[DFT-PBEsol] Hg3PClI2 in Pm: lowest zone-center optical phonon frequency (negative if imaginary) = 23.90 cm^-1
[DD-RSH-CAM] trigonal ScCu2GaO4 in P-3m1, No. 164: computed energy gap = 3.35 eV
[DFT-r2SCAN] AlGeO3 in P-31m: formation energy per atom = -2.51 eV per atom
[DFT-PBEsol] tetragonal TiPd2Sn in P4/mmm, No. 123: formation energy per atom = -0.58 eV per atom
[PET-OMAD-S (machine-learned potential)] rhombohedral K2LaTlI6 in R3, No. 146: formation energy per atom = -1.35 eV per atom
[DFT-PBEsol] monoclinic In2SSe2 in C2/m, No. 12: speed of sound (shear waves, polycrystal) = 2.098 km s⁻¹, Debye temperature from elastic constants = 236.7 K
[DFT-r2SCAN] Ce4Mn4SiGe3 in I4mm, at 10 GPa: lowest zone-center optical phonon frequency (negative if imaginary) = 71.22 cm^-1
[DFT-HSE06] rhombohedral zinc silicon nitride in R3m, No. 160, +6.75% shear strain between [1-100] and [0001]: computed lowest direct bandgap = 2.001 eV
[DFT (LDA)] B3 aluminum antimonide, -2% uniaxial strain along [111]: atomic volume = 28.1 Å^3/atom [experimental value: unstrained AlSb (F-43m): volume 28.86 Å³/atom (diffraction)]
[HSE06+D3] 3R-MoSe2 in R3m, +1.5% uniaxial strain along [1-100], other dimensions held (remark: without LO-TO splitting): highest optical phonon frequency at Γ = 368 cm^-1 [experimental value: MoSe2 (bilayer, P63/mmc): highest zone-centre phonon 354 cm⁻¹ (few layers, 2 layers, 4 K, near-resonant Raman)]
[DFT-r2SCAN] orthorhombic ordered Ge0.25Sn0.5Si0.25O2 in Cmm2, No. 35: formation energy per atom = -2.06 eV per atom
[DFT (LDA)] tetragonal germanium(IV) sulfide in I-42d, No. 122, +3% biaxial strain in the (001) plane (remark: doubtful: it relaxed to a cell whose proportions differ from the given one's by over 8%): lowest zone-center optical phonon frequency (negative if imaginary) = 91.17 cm^-1
[SevenNet-0+D3(BJ) (machine-learned potential)] monoclinic ordered Mg0.25Zn0.25Cd0.5S0.5Se0.5 in Pm, No. 6: arithmetic mean of the Voigt and Reuss shear moduli = 15.36 GPa, aggregate Young's modulus Y (VRH) = 42.24 GPa, ω_max(Γ) of the simulation cell = 330.1 cm^-1, MgCd3S2Se2–MgZn3S2Se2 mixing energy (Pm endmembers as reference) = 10.29 meV/atom, ν (Hill average) = 0.375, polycrystalline P-wave velocity = 4.119 km s⁻¹
[DFT-r2SCAN] monoclinic GaAl2BP4 in Pm, No. 6: atomic volume = 18.1 Å^3/atom
[DFT-r2SCAN] orthorhombic ordered In0.8Ga0.2N in Immm, No. 71: electron effective mass m* = 0.10 m_0
[DFT-HSE06] rhombohedral Ba4As2HBr in R-3m, No. 166, +3% biaxial strain in the (0001) plane: atomic volume = 36.1 Å^3/atom